Computed values

Q: What does r2SCAN shifted to the HSE06 gap give for CsPuWO6 (Imma, No. 74)?
A: The zero-frequency electronic refractive index is 2.20, the optical dielectric constant is 4.83, the n(589 nm) is 2.34, the double refraction at long wavelengths is 0.134, the birefringence at 589 nm is 0.219 and the photon energy at which the direct absorption coefficient reaches 1 μm⁻¹ is 2.55 eV.

Q: What does r2SCAN+rVV10 give for Ac2RhCl (R-3m)?
A: The Cl 3p orbital occupancy per atom is 5.4 and the occupied Cl 3p band center relative to the Fermi level is -6.30 eV.

Task: estimate the DFT (r2SCAN) result for PtIn6Ge2 (P-62m, No. 189).
Answer: Pt 5d partial density of states at the Fermi level per eV per Pt atom 0.22, In 5s partial density of states at the Fermi level per eV per In atom 0.16, In 5p partial density of states at the Fermi level per eV per In atom 0.21, Ge 4s partial density of states at the Fermi level per eV per Ge atom 0.095 and Ge 4p partial density of states at the Fermi level per eV per Ge atom 0.41

Task: estimate the DFT (r2SCAN) result for Y3Ni2PdAl3 (P-62m, No. 189).
Answer: Re εr at 633 nm wavelength 1.4 and Im(ε) at 633 nm 18

Q: What does DFT (r2SCAN) give for BaNiCuGe2 (I-4m2, No. 119)?
A: The Ba 5d partial density of states at the Fermi level per eV per Ba atom is 0.54, the Ni 3d partial density of states at the Fermi level per eV per Ni atom is 0.68, the Cu 3d partial density of states at the Fermi level per eV per Cu atom is 0.17, the Ge 4s partial density of states at the Fermi level per eV per Ge atom is 0.044 and the Ge 4p partial density of states at the Fermi level per eV per Ge atom is 0.57.

Task: estimate the r2SCAN+U result for CaNi2O4 (P-1, No. 2).
Answer: energy above the convex hull 52 meV per atom and crystal density 4.63 g/cm3

Task: estimate the DFT (r2SCAN) result for Lu4PuN5 (I4/mmm, No. 139).
Answer: Lu 5d orbital occupancy per atom 1.5, occupied Lu 5d band center relative to the Fermi level -3.27 eV, Lu 4f orbital occupancy per atom 14, occupied Lu 4f band center relative to the Fermi level -4.02 eV, Pu 6d orbital occupancy per atom 1.7 and occupied Pu 6d band center relative to the Fermi level -3.40 eV

Q: What does r2SCAN+U give for PbFe2(P2O7)2 (P-1, No. 2)?
A: The theoretical volume deformation potential of the minimum direct band gap is -0.30 eV, the logarithmic volume derivative of the magnetic moment is 0.01 and the bulk modulus (K) is 72.5 GPa.

Task: estimate the DFT (r2SCAN) result for RhZn2In (I4/mmm).
Answer: interband ε2 at 0.5 eV 13, interband ε2 at 0.75 eV 26, interband ε2 at 1 eV 20, interband ε2 at 1.25 eV 19, interband ε2 at 1.5 eV 18 and interband ε2 at 2 eV 16

Q: What does r2SCAN+U give for CaTiTa(PO4)3 (R3c, No. 161)?
A: The O 2p orbital occupancy per atom is 4.9 and the mean energy of the filled oxygen 2p states measured from the valence band edge is -6.49 eV.

Q: What does r2SCAN+rVV10 give for C16H12CdN6O4 (C2/c, No. 15)?
A: The conduction-band effective mass at 5° from the c axis is 6.3 m_0, the conduction-band effective mass 5° off the bc-plane normal is 18 m_0 and the electron m* (∥ b) is 25 m_0.

Q: What does DFT (r2SCAN) give for CeFeSi2 (P-1, No. 2)?
A: The G is 76.0 GPa, the tensile modulus is 178 GPa, the Poisson's ratio is 0.17, the crystal density is 6.12 g/cm3, the bulk modulus (K) is 89.1 GPa and the elastic anisotropy (universal index) is 0.20.

Task: estimate the DFT (r2SCAN) result for Sc4CSb2 (I4/mmm, No. 139).
Answer: CIELAB lightness L* 65, CIELAB a* 1, b* (CIELAB color) -5 and chroma in the CIE L*a*b* colour space 5

Q: What does DFT (r2SCAN) give for LaZn3 (Pmmn, No. 59)?
A: The electronic DOS at the Fermi energy is 0.63 per eV per atom.

Q: What does r2SCAN+rVV10 shifted to the HSE06 gap give for AgBiSeS (P6_3mc, No. 186)?
A: The index of refraction at 589 nm for light polarized perpendicular to the c-axis is 4.97 and the index of refraction for c-polarized light (589 nm) is 4.19.

Task: estimate the DFT (r2SCAN) result for NaHg2O2I (P6_222, No. 180).
Answer: conduction-band effective mass 0.45 m_0

Task: estimate the DFT (r2SCAN) result for Li5SbS (P4/mmm).
Answer: atomic volume 16.8 Å^3/atom

Q: What does DFT (r2SCAN) give for Ni7AlSn2As2 (I4/mmm, No. 139)?
A: The reflectance at 450 nm is 58 %, the reflectance at 550 nm is 62 %, the reflectance at 633 nm is 63 % and the reflectance at 650 nm is 64 %.

Task: estimate the r2SCAN+rVV10 shifted to the HSE06 gap result for CuIn5Se8 (P-42m, No. 111).
Answer: theoretical energy difference ΔE (absorption onset minus band gap) 0.03 eV, photon energy at which the direct absorption coefficient reaches 10 μm⁻¹ 2.44 eV, direct-transition absorption coefficient α(589 nm) 5.8 per μm and maximum theoretical PV efficiency for a 0.5-micrometer-thick absorber (direct absorption only) 31.2 %

In experiments on FeSe (P4/nmm), the Debye temperature is 223 K (in the orthorhombic phase below about 90 K, from the low-temperature heat capacity, on a single crystal).
Task: estimate the r2SCAN+rVV10 result for beta-FeSe (P4/nmm, No. 129).
Answer: B/G 1.51, speed of sound (longitudinal) 3.19 km s⁻¹, shear sound velocity 1.89 km s⁻¹, average speed of sound 2.10 km s⁻¹, TD 226 K and κph,min 0.51 W/(m·K)

Q: What does DFT (r2SCAN) give for MoPt2Ge2Si (Pmc21)?
A: The ΔHf is -0.46 eV atom⁻¹.

Q: What does DFT (r2SCAN) give for BaSrPtO3 (C2/m, No. 12)?
A: The single-crystal elastic constant C11 is 214 GPa, the single-crystal elastic constant C12 is 58.1 GPa, the single-crystal elastic constant C13 is 65.2 GPa, the single-crystal elastic constant C22 is 283 GPa, the single-crystal elastic constant C23 is 59.2 GPa and the single-crystal elastic constant C33 is 132 GPa.

Q: What does hybrid DFT (HSE06) give for C12H12O2S (P1, No. 1)?
A: The theoretical band gap is 3.30 eV.

Q: What does DFT (r2SCAN) give for LiYMo2O8 (P-1, No. 2)?
A: The NN Mo–O separation is 1.71 Å, the NN Li–O separation is 1.92 Å and the NN Y–O separation is 2.30 Å.

Q: What does DFT (r2SCAN) give for Y2Zn5Ga3 (Ibam, No. 72)?
A: The reflectance at 450 nm is 53 %, the reflectance at 550 nm is 53 %, the reflectance at 633 nm is 53 % and the reflectance at 650 nm is 54 %.

Q: What does DFT (r2SCAN) give for Co5Al2SiB2 (P4/mbm, No. 127)?
A: The crystal density is 6.78 g/cm3.

Q: What does r2SCAN+rVV10 give for vulcanite CuTe (Pmmn, No. 59)?
A: The Re εr at 633 nm wavelength is -1.3 and the Im(ε) at 633 nm is 2.5.

Q: What does DFT (r2SCAN) give for Ta2AuAl (Pmmm, No. 47)?
A: The ρλ along the worst axis is 27.1 ×10⁻¹⁶ Ω m².

Q: What does DFT (r2SCAN) give for BaZn3V2O8(OH)2 (R-3m, No. 166)?
A: The m* of holes parallel to the (001) plane is 1.9 m_0 and the hole effective mass along c is 16 m_0.

Task: estimate the DFT (r2SCAN) result for FeCoB2 (Pmc2_1, No. 26).
Answer: zz component of the Fe electric-field-gradient tensor in its principal axis system -3.19 ×10²¹ V/m², quadrupole asymmetry parameter for iron 0.10, zz component of the Co electric-field-gradient tensor in its principal axis system 3.10 ×10²¹ V/m², quadrupole asymmetry parameter for cobalt 0.55, Co quadrupolar coupling magnitude 31.5 MHz and highest Co NQR frequency 6.54 MHz

Task: estimate the r2SCAN+U+rVV10 result for Fe2SbCl8 (C2/m, No. 12).
Answer: effective hole mass along a direction tilted 2° from the c axis 1.4 m_0, hole effective mass at 2° from the a* axis 16 m_0 and mh* (∥ b) 41 m_0

Task: estimate the DFT (r2SCAN) result for HfZr2 (P-62m, No. 189).
Answer: ρλ along the worst axis 18.1 ×10⁻¹⁶ Ω m²